Calculated properties

Q: What does SevenNet-l3i5 (machine-learned potential) give for Sn2GeSi9 in P3m1, No. 156?
A: The bulk elastic modulus is 69 GPa.

Q: What does r2SCAN+D3(BJ)-ATM give for Ga2Se2S in Cm?
A: The harmonic average of the effective mass of holes over crystal directions is 0.590 m0 and the Ga2S3–Ga2Se3 mixing energy (Cmc21 endmembers as reference) is 12.07 meV atom⁻¹.

Q: What does r2SCAN+rVV10 give for Al3InSc2N6 in P3m1, No. 156?
A: The harmonic average of the effective mass of holes over crystal directions is 0.658 m0.

Task: estimate the HISS result for CoFe2 in I4/mmm, No. 139 (remark: without LO-TO splitting).
Answer: highest phonon wavenumber at q = 0 (without LO–TO splitting) 328 cm^-1

Task: estimate the PBEsol result for AlInSrGe2 in P3m1, No. 156.
Answer: E_f -0.34 eV per atom

Q: What does r2SCAN give for WTi2Si2 in P4/mbm, No. 127?
A: The ab-plane electron-phonon resistivity at 300 K is 30.42 μΩ·cm, the phonon-limited electrical resistivity ρc at 300 K is 34.16 μΩ·cm, the electron-phonon mass enhancement parameter λ is 0.247 and the electron mean free path at 300 K is 8.430 nm.

When GaN (P63mc) is measured, the volume is 11.52 Å³/atom (diffraction).
Q: What does r2SCAN give for cubic gallium nitride?
A: The volume is 11.4 Å^3/atom.

Q: What does LDA give for MgSr2Se3 in P-3m1, No. 164?
A: The harmonic average of the effective mass of holes over crystal directions is 0.360 m0.

Q: What does PET-MAD-S 1.6 (machine-learned potential) give for ordered AlAs0.8Sb0.2 in I-4, No. 82 (remark: without LO-TO splitting)?
A: The highest phonon wavenumber at q = 0 (without LO–TO splitting) is 345 cm^-1.

Task: estimate the GLLB-SC result for AlBN2 in P3m1 (at 2 GPa).
Answer: calculated energy band gap 7.01 eV

Task: estimate the MS1 result for ordered Al1.5In0.5S3 in R3, No. 146.
Answer: E_f -0.98 eV per atom

Task: estimate the PBEsol result for VAu3S3Se in R3m, No. 160.
Answer: calculated direct band gap 0.795 eV

Q: What does PBEsol+D3(BJ) give for Ge3H12GaN in R3m, No. 160 (remark: doubtful)?
A: The electron effective mass is 0.46 m0.

Task: estimate the BEEF-vdW result for RuNi2Nb2Ti in I4/mmm, No. 139.
Answer: mean density of states in a window of roughly ±0.4 eV centred on EF 0.894 states/eV per atom

Task: estimate the r2SCAN result for RuLu2LiO6 in P21/c, No. 14 (remark: doubtful).
Answer: electron effective mass 1.04 m0

Task: estimate the WC result for LiK2P in R3m, No. 160.
Answer: E_f -0.34 eV per atom